DFT results

MgBe2P2 in P-3m1 | PBE0-1/3 | calculated E_g (direct) 4.729 eV
ordered CdIn1.5Al0.5O4 in #166 | PBE0 | calculated E_g (direct) 3.420 eV
ordered Sc0.25In0.75N in #215 | HISS | calculated E_g (direct) 2.771 eV
ScAgS2 in #113 | RS-DDH | calculated E_g (direct) 1.525 eV
RbCa2O6At in #148 | r2SCAN | calculated E_g (direct) 1.959 eV
CsBe4P3 in #123 | GAM | calculated E_g (direct) 0.623 eV
BiNbO4 in #60 | RS-DDH+SOC | calculated E_g (direct) 3.530 eV [observed: BiNbO4 (P-1): optical gap = 3.36 eV (at an unstated temperature, by diffuse reflectance, on a polycrystal)]
3R-WS2 in #160, -2.4% uniaxial strain along [1-100], other dimensions held | rVV10 | calculated E_g (direct) 1.935 eV [observed: unstrained WS2 (3R, R3m): smallest direct gap = 2.06 eV (77 K, A exciton transition energy, exciton binding not added)]
ordered AgMg0.5Hg0.5F3 in #148 | optB86b-vdW | calculated E_g (direct) 1.060 eV
SrCa5Te6 in #12 | LDA | calculated E_g (direct) 2.188 eV
Ge3Se2Te in #15 | PBEsol0 | calculated E_g (direct) 0.963 eV
ordered Mg0.25Hg0.125Zn0.625Se in #156 | HSE06 | calculated E_g (direct) 1.521 eV